Simulation summary

Within PBEsol, Ti3Ta2NbC6 in P2/m is found to have a density of states N(E) averaged over approximately E_F ± 0.4 eV of 0.289 states/eV per atom and an E_mix (ref. TiTaC₂ and TiNbC₂, both P2/m) of -1.283 meV atom⁻¹. A sheet of NbOSe in P63mc (1 layer) was studied in PBE (remark: doubtful), where its WF equals 5.32 eV. A neutral Si vacancy (site 4 of 4) in Ir2PtNiSi4 in Pm (32-atom cell) was studied in PBE, where its average displacement of first-nearest-neighbor atoms away from the defect site equals -0.004 angstrom and its largest displacement of a host atom equals 0.119 angstrom. When InAs0.50Sb0.50 (alloy, zinc blende, F-43m) is measured, the band gap is 0.11 eV (film, 5 K, magneto-infrared transmission). the (112̄0) In₂AsSb surface in P3m1, trigonal (8.9 Å film) was studied in RPBE, where its computed lowest direct band-gap energy E_dir equals 1.048 eV.